Computed values

r2SCAN run on Ga2Zn2Au2Ca (No. 166), substitutional aluminum impurity at the zinc site (Al_Zn), sublattice concentration 1/8 finished: lattice constant a = 4.351 Å, lattice constant c = 24.77 Å, mean distance from the doped site to its 11 nearest neighbours = 2.894 Å, change in volume per atom = 0.505 %
AM05 run on LuYCsBr7 (No. 38) finished: electron effective mass = 0.90 m_e
HSE06 run on tavorite FeSO4F (No. 15), substitutional titanium impurity at the iron site (Ti_Fe), sublattice concentration 1/4 (remark: not the ground state) finished: theoretical widest gap near the Fermi level = 2.796 eV, theoretical gap between filled and empty levels = 0.107 eV, net spin moment of the cell = 14 μB, largest spin moment on one atom = 4.095 μB
r2SCAN run on NiKCs2F6 (No. 225) (remark: doubtful: the run may have ended in a false, metastable or unconverged electronic or spin state) finished: magnetic moment = 0.30 μB/atom
PET-OMat-S+D3(BJ) (machine-learned potential) run on WMo2S3Te3 (Cm), sheet, 1 layer finished: cleavage energy = 0.63 J/m2
r2SCAN run on UNa2O3 (No. 12), (0 1 0) slab, 5.1 Å slab finished: theoretical band gap = 0.64 eV
PET-MAD-S 1.6 (machine-learned potential) run on ZnCa4Ba (No. 123), neutral hydrogen at an interstitial site (H_i), 24-atom supercell, elemental reference states finished: formation energy = -0.85 eV
HSE06+D3(BJ) run on AgNCO (No. 63), substitutional chlorine impurity at the oxygen site (Cl_O), with 12.5% chlorine finished: theoretical widest gap near the Fermi level = 2.754 eV, theoretical gap between filled and empty levels = 0.668 eV, net spin moment of the cell = 1 μB, largest spin moment on one atom = 0.267 μB [expt.: undoped AgNCO (Cmcm): optical gap = 4.0 eV (optical)]